DFT results

Formula & Symmetry & System & Theory & Volume [Å³/atom] & experimental value \\
\hline
MnS (manganous sulfide) & Cmc2$_{1}$ & [001] axis strained uniaxially by +1% & DFT (PBEsol) & 19.4 & unstrained MnS (F-43m): volume = 21.95 Å³/atom (diffraction) \\
PbZrO$_{3}$ (lead(II) zirconate) & Amm2 & - & PET-OMat-S (machine-learned potential) & 15.0 & volume = 14.36 Å³/atom (diffraction) \\
BaMgC2O6 & R-3m & +0.75% biaxial strain in the (10-10) plane & DFT (PBE) & 12.7 & unstrained BaMgC2O6 (R-3m): volume = 12.21 Å³/atom (diffraction) \\
VTi$_{2}$CN$_{2}$ & P-3m1 & - & GFN1-xTB (tight binding) & 8.8 & - \\